Simulation summary

ZnO (R3m, no. 160); PET-MAD-S 1.6 (machine-learned potential); volume: 11.8 Å³ per atom [expt.: ZnO (P63mc): volume 11.90 Å³/atom (298 K, diffraction)]